First-principles data

hybrid DFT (HSE06) gives ZnN4H8Cl2 (space group C2/m) a volume of 10 Å^3/atom. Experimentally, ZnN4H8Cl2 (C2/m) has a volume of 9.44 Å³/atom (diffraction).